Calculated properties

BaSrGa2 in P-1, P-1 order with 67% unlike pairs by PET-MAD-S 1.6 (machine-learned potential) (remark: doubtful: the cells may differ in a second way, such as a distortion that only some of them made, so their differences needn't come from the stated change) → total-energy difference E − E(ordered Cmcm) -7.026 meV/atom
CrSrLi2O4 in I-42m by AM05+U → volume per atom 12 A^3/atom
vacancy-ordered double perovskite PtCs2Cl6, -0.8% uniaxial strain along [110] by GGA-PBEsol → volume per atom 29 A^3/atom [observed: unstrained PtCs2Cl6 (Fm-3m): volume 29.35 Å³/atom (diffraction)]
PbCs2F2Br4 in C2/m by HSE → calculated energy gap 2.4 eV
Al4CuIr5 in P4/mmm by MACE-MPA-0 (machine-learned potential) (remark: without LO-TO splitting) → top zone-centre optical mode 395 cm-1
GaSc5P6 in P4/mmm by PET-OMAD-S (machine-learned potential) (remark: without LO-TO splitting) → top zone-centre optical mode 324 cm-1
δ-WN in P-6m2 by HSE → volume per atom 10 A^3/atom [observed: volume 10.23 Å³/atom (diffraction)]
Ge6SSe2Te3 in C2/m, at 0.5 GPa by GGA-PBEsol → volume per atom 23 A^3/atom
CuAu5 in C2/m by EAM (force field) → volume per atom 16 A^3/atom
Rh2ScYTe2 in P-4m2 by GGA-PBEsol (remark: without LO-TO splitting) → top zone-centre optical mode 229 cm-1
Cu2Cd2PAs in P-6m2 by PET-MAD-S 1.6 (machine-learned potential) → lowest zone-centre optic mode frequency (negative when imaginary) -58.18 cm-1
Ge5Si4C in Imm2, +3% biaxial strain in the (001) plane by r²SCAN → density of electronic states g(E) within roughly 0.2 eV on either side of the Fermi level 0.035 states/eV per atom, E(ε) − E(0) 17.77 meV/atom, avg. in-plane stress (+ = tension) 4.829 GPa
SnAu5 in R32, -1.5% biaxial strain in the (11-20) plane by r²SCAN → density of electronic states g(E) within roughly 0.2 eV on either side of the Fermi level 0.273 states/eV per atom, avg. in-plane stress (+ = tension) -1.795 GPa
ordered ZrS1.5Se0.5 in Pm by N12 → CBM effective mass 0.61 m0
TiMoZrHfO8 in P222, +0.8% uniaxial strain along [010] by MACE-MPA-0+D3(BJ) (machine-learned potential) → E(ε) − E(0) 0.613 meV/atom, uniaxial stress (tension positive) 2.213 GPa
Hf3Pd2Pb3 in P-62m by PET-MAD-S 1.6 (machine-learned potential) → volume per atom 21 A^3/atom
Cd3SSeTe in Imm2 by MACE-MPA-0 (machine-learned potential) (remark: without LO-TO splitting) → top zone-centre optical mode 229 cm-1
epsilon-TaN in P-62m by SCAN → volume per atom 11 A^3/atom [observed: volume 11.34 Å³/atom (diffraction)]
Ga2ZnMg3P2N8 in P1 by GGA-PBEsol → formation enthalpy -0.8 eV/atom
Cu2ThSb2 in P-3m1 by HSE → density of electronic states g(E) within roughly 0.2 eV on either side of the Fermi level 0.082 states/eV per atom
SnSb4Te7 in P-3m1 by TPSSh (remark: doubtful) → calculated energy gap 0.5 eV
FeMn3Ni3 in P1 by HSE → density of electronic states g(E) within roughly 0.4 eV on either side of the Fermi level 0.385 states/eV per atom, spin polarisation near the Fermi level -3.25 %, maximum local spin moment 3.936 Bohr magnetons
C2H8MnN2O4Te2 in P21/c, at 8 GPa by r2SCAN+rVV10 → unit cell dimension a 7.115 Å, cell length b 9.551 Å, unit cell dimension c 6.050 Å, ρ_calc 3.587 g/cm³, ⟨d_NN⟩ 1.181 Å, average Mn-site bond length (6 nearest neighbors) 2.149 Å
Y2SiO5 in Pnma by GGA-PBEsol → strong-absorption onset (α = 10 μm⁻¹) 5.308 eV, reflectivity at 589 nm 9.483 %, RI at 589 nm 1.890, optical constant k at λ = 589 nm 0.000, RI at 193 nm 2.523, optical constant k at λ = 193 nm 0.533 [observed: Y2SiO5 (monoclinic C, C2/c): refractive index 1.8 (single crystal)]